At the LDA level, CaCd2P2 in P-3m1 (+2% biaxial strain in the (0001) plane, other dimensions held) shows a calculated lowest direct bandgap of 0.757 eV. Measurements on unstrained CaCd2P2 (P-3m1) find a band gap of 1.58 eV (powder, photoluminescence).
At the PBEsol level, cubic SnFe$_{2}$Zr in #225 shows an atomic volume of 14.6 Å3/atom.
At the r2SCAN level, tetragonal GaRh$_{6}$Mo in #123 shows a unit-cell parameter a of 5.404 Å, a c of 3.804 Å, a ρ of 11.71 g/cc, an average nearest-neighbor distance of 2.682 Å, a shortest center-to-vertex distance in the Rh coordination polyhedron of 2.670 Å and a distance from rhodium to the furthest atom in its first coordination sphere of 2.734 Å.
According to r2SCAN+SOC, MgCd2Sc6Pb3 in C2/m has a ΔH$_{f}$ of -0.39 eV/atom.
According to r2SCAN, rhombohedral Be$_{2}$Cd$_{3}$SSe$_{4}$ in #160 has a ΔH$_{f}$ of -0.73 eV/atom.
According to SevenNet-0 (machine-learned potential), LaNbS4 in I41/a (on the lattice of LaVS4) has an elastic stiffness coefficient c$_{11}$ of 93.51 GPa, an elastic stiffness coefficient c$_{12}$ of 63.80 GPa, an elastic stiffness coefficient c$_{13}$ of 52.40 GPa, an elastic stiffness coefficient c$_{33}$ of 75.46 GPa and an elastic stiffness coefficient c$_{44}$ of 13.64 GPa.
According to rev-vdW-DF2, W2AgTe4 in P3m1 has a ΔH$_{f}$ of 0.13 eV/atom.
According to SevenNet-0+D3(BJ) (machine-learned potential), rhombohedral LaFBr$_{2}$ in #160 has a ΔH$_{f}$ of -2.94 eV/atom.
At the HSE06 level, tetragonal ordered AlAs$_{0.8}$Sb$_{0.2}$ in #82 shows a calculated lowest direct bandgap of 2.413 eV, an arithmetic mean of the Voigt and Reuss shear moduli of 41.79 GPa, a Hill Young's modulus E$_{H}$ of 105.0 GPa, an elastic stiffness coefficient c$_{11}$ of 119.2 GPa, an elastic stiffness coefficient c$_{12}$ of 43.53 GPa and an elastic stiffness coefficient c$_{13}$ of 52.40 GPa.
At the rVV10 level, orthorhombic AlPt$_{2}$Mn in #65 (+3% biaxial strain in the (010) plane, other dimensions held) (remark: not the ground state) shows a mean density of states in a window of roughly ±0.2 eV centred on E$_{F}$ of 0.474 states/eV per atom, a Fermi-surface average of v$_{F}$ of 4.628 10⁵ m/s, a spin polarization around the Fermi energy of -0.39 %, a largest single-site spin moment (m$_{max}$) of 3.916 μ_B, an orbital magnetic moment of the most magnetic element of 0.051 μ_B and a total energy per atom referenced to zero strain of 27.68 meV/atom.
At the SevenNet-l3i5 (machine-learned potential) level, trigonal ZnMg$_{2}$O$_{3}$ in #164 shows an elastic stiffness coefficient c$_{44}$ of 63.28 GPa, a Poisson's ratio (Voigt–Reuss–Hill average) of 0.281, an isotropic aggregate V$_{P}$ of 7.448 km s⁻¹, a shear sound speed (polycrystalline) of 4.112 km s⁻¹ and a Debye temperature Θ$_{D}$ from the average sound velocity of 637.0 K.
According to rVV10, rhombohedral CS$_{14}$ in #166 (at 6 GPa) has a calculated electronic band gap of 1.95 eV.
According to r2SCAN, orthorhombic PdCo$_{2}$SiO$_{4}$ in #42 (-1.5% biaxial strain in the (001) plane) has a distance from oxygen to the furthest atom in its first coordination sphere of 1.637 Å and a perpendicular strain ε$_{⊥}$ along the (001) normal of 2.256 %.
At the r2SCAN+SOC level, AgAlS2 in Pna21 (-1.5% uniaxial strain along [001]) (remark: doubtful) shows a harmonic mean of the directional hole effective masses of 1.154 m0.
At the r2SCAN level, trigonal MoSbF$_{6}$ in #147 (remark: not the ground state) shows a largest single-site spin moment (m$_{max}$) of 2.608 μ_B.
According to HSE12s, tetragonal ordered Mg$_{0.25}$Cd$_{0.25}$Hg$_{0.5}$Se in #121 (+3% biaxial strain in the (110) plane) has a calculated lowest direct bandgap of 0.945 eV.